Computed values

ordered Rb0.75Na0.25MgF3 (Im-3m), +2.25% (111) biaxial strain, out-of-plane dimension fixed; DFT-PBE (remark: doubtful); hole mass (harmonic mean over directions): 2.824 m_e
Ge2SiN4 (Cc); HSE06@PBE; calculated smallest direct gap: 3.925 eV
Ba2ZrTiO6 (P4/mmm), at 8 GPa; DFT-r2SCAN; calculated band gap: 2.4 eV; vs expt.: Ba2ZrTiO6 (alloy, Pm-3m) at ambient pressure: band gap = 3.3 eV (diffuse reflectance)
Cs2MgCoF6 (P4/mmm); PBE+U; net moment: 0.0 μB/atom